Cr2Fe in P-3m1, at 2.5 GPa
functional: r²SCAN
remark: doubtful
cell volume per atom: 12.0 A^3/atom

RuIrGa₂ in No. 225
functional: WC
electronic DOS in a window of about ±0.2 eV centered on the Fermi energy: 0.347 states/eV per atom

ScPt₂Si₂ in No. 139
functional: LDA
remark: doubtful: it includes the strain energy of another functional's geometry
formation energy from the elements: -0.93 eV/atom

TaNiCu₂ in No. 123
functional: rev-vdW-DF2
formation energy from the elements: 0.08 eV/atom

α-WCl₆, at 4 GPa
functional: HSE06+D3
remark: without LO-TO splitting
highest Γ-point phonon frequency: 438 cm^-1
experiment: WCl6 (R-3) at ambient pressure: highest zone-centre phonon = 409 cm⁻¹ (powder, 295 K, FT-Raman)

CaMg₇Se₈ in No. 216
functional: GGA-PBEsol
cell volume per atom: 27.1 A^3/atom

V₂W in No. 139
functional: LDA+SOC
electronic DOS in a window of about ±0.2 eV centered on the Fermi energy: 1.122 states/eV per atom
average Fermi velocity: 4.218 10⁵ m/s

CaAg₃Si₂ in No. 65
functional: HSE
calculated energy gap: 0.00 eV

ordered MgHf₀.₅Ti₀.₅O₃ in No. 146
functional: mTASK
directionally averaged hole effective mass (harmonic mean): 4.710 mₑ

SrCaAg2Ga2 in P-3m1
functional: WC
formation energy from the elements: -0.40 eV/atom

SrGa₄ in No. 139
functional: HSE
lowest ω_opt(Γ) (< 0 if imaginary): -36.76 cm^-1

Ba6Se3TeS2 in C2/m
functional: r²SCAN
cell volume per atom: 36.7 A^3/atom